Within rev-vdW-DF2, GeP2O6F2 (space group #147) is found to have a ΔE_f of -2.26 eV atom⁻¹.
Within LDA, TiNiPb (space group #216) (in the unit cell of TiPtPb) is found to have a largest local magnetic moment (spin contribution) of 0.000 Bohr magnetons, a Poisson's ratio (Voigt–Reuss–Hill average) of 0.241, a polycrystalline longitudinal sound velocity of 3.652 km s⁻¹, a polycrystalline transverse sound velocity of 2.133 km s⁻¹ and a Debye temperature Θ_D from the average sound velocity of 259.0 K.
HfZr2PdNi3P4 (space group #6) was studied in BEEF-vdW (remark: doubtful: it includes the strain energy of another functional's geometry), where its ΔE_f equals -0.95 eV atom⁻¹.
K2NiF4-type Ca2GeO4 (space group I4/mmm) (+0.5% uniaxial strain along [110]) was studied in PBEsol, where its strain energy equals 0.189 meV per atom and its uniaxial stress (tension positive) equals 1.041 GPa.
Within PET-MAD-S 1.6 (machine-learned potential), Zr2GeSb3 (space group P-4m2) is found to have a c44 of 51.35 GPa, a Poisson's ratio (Voigt–Reuss–Hill average) of 0.241, a polycrystalline longitudinal sound velocity of 4.549 km s⁻¹, a polycrystalline transverse sound velocity of 2.658 km s⁻¹ and a Debye temperature Θ_D from the average sound velocity of 309.6 K.
Mo4W5 (space group P-3m1) was studied in r2SCAN, where its c33 equals 482.2 GPa, its c44 equals 156.4 GPa, its Poisson's ratio (Voigt–Reuss–Hill average) equals 0.290, its polycrystalline longitudinal sound velocity equals 5.692 km s⁻¹, its polycrystalline transverse sound velocity equals 3.096 km s⁻¹ and its Debye temperature Θ_D from the average sound velocity equals 410.0 K.
Within AM05, Ni2InSn3 (space group #115) is found to have a DOS near E_F (about ±0.4 eV) of 0.360 states/eV per atom.
Within r2SCAN+D3(BJ), C7H5Br2NO2 (space group #2) (pressure: 4.5 GPa) is found to have an atomic volume of 10.0 A^3/atom. In experiments on C7H5Br2NO2 (P-1) at ambient pressure, the volume is 12.35 Å³/atom (293 K, diffraction).